DFT results

Within DFT-HSE06, K3AgAl4O8 (P21/c) is found to have a computed Eg^dir of 4.07 eV. Within DFT-HSE06, VO2F (Pmmn) is found to have a computed Eg^dir of 3.26 eV. Within r²SCAN+U, tetragonal Cu2O5Pd3 (No. 84) is found to have a computed Eg^dir of 0.57 eV. When Si0.2Ge0.8 (hexagonal (lonsdaleite, 2H) random alloy, P63/mmc) is measured, the band gap is 0.57 eV (nanostructure, 4 K, photoluminescence). Within DFT-HSE06, Ge4Si (P41212) is found to have a computed Eg^dir of 2.08 eV. Within DFT-HSE06, tetragonal AgGaSe4Zn2 (No. 121) is found to have a computed Eg^dir of 1.84 eV. Within r²SCANh, triclinic Lu2S2Sc2Se2Te3 (No. 2) is found to have a computed Eg^dir of 1.32 eV, a crystallographic density Dx of 5.88 g/cm³ and a formation energy ΔEcp relative to the most competing phases of 78 meV per atom. orthorhombic AgAu4ClI4 (No. 24) was studied in HSEsol, where its computed Eg^dir equals 2.57 eV, its computed Eg (with SOC) equals 2.31 eV, its crystallographic density Dx equals 6.47 g/cm³ and its formation energy ΔEcp relative to the most competing phases equals 30 meV per atom. trigonal CaMn2N2 (No. 164) was studied in DFT-HSE06, where its computed Eg^dir equals 1.37 eV. rhombohedral ordered In0.5Al1.5O3 (No. 146) was studied in DFT-HSE06, where its computed Eg^dir equals 5.62 eV and its computed Eg (with SOC) equals 5.53 eV. Within DFT-HSE06, orthorhombic O6Pb2Zr (No. 65) is found to have a computed Eg^dir of 1.16 eV and a crystallographic density Dx of 8.25 g/cm³. orthorhombic As2Si5 (No. 63) was studied in DFT-HSE06, where its computed Eg^dir equals 0.95 eV. Within HSE06+D3, monoclinic As2GeRa (No. 14) is found to have a computed Eg^dir of 1.03 eV, a computed Eg (with SOC) of 0.97 eV, a crystallographic density Dx of 6.50 g/cm³ and a formation energy ΔEcp relative to the most competing phases of 35 meV per atom.